formula, symmetry, system, theory, remark, average volume per atom [Å³ per atom], expt.
ScZrN2, P4/mmm, uniaxial strain ε = -0.5% along [110], LAK, -, 12, -
ordered In0.5Al0.5P0.5As0.5, R3m, -, GFN1-xTB (tight binding), -, 24, -
TaAgNiCu, I-4m2, -, r2SCAN meta-GGA, -, 14, -
ordered Mg0.5Hg0.5S, R-3m, under 6 GPa pressure, HSE06 hybrid DFT, -, 22, -
mercuric cyanamide, R-3m, -, r2SCAN meta-GGA, -, 14, HgCN2 (P21/c): volume = 15.25 Å³/atom (diffraction)
ordered Sr0.5Ca0.5RuP, Imma, -, GAM, -, 23, -
antimony chloride oxide, P4/nmm, -, r2SCAN+D3(BJ), -, 18, SbOCl (P21/c): volume = 22.66 Å³/atom (diffraction)
AlTaO4, P2/c, -, r2SCAN meta-GGA, -, 10, AlTaO4 (C2/m): volume = 11.73 Å³/atom (diffraction)
NiVF6, R-3, -, r2SCAN+rVV10, not the ground state, 11, -
GePb2Te3, P-3m1, -, CAM-B3LYP, -, 33, -
ordered AgCl0.75Br0.25, I-42m, uniaxial strain ε = +0.75% along [001], r2SCAN meta-GGA, -, 28, -
titanium(III) phosphide, R3m, -, rSCAN, -, 15, -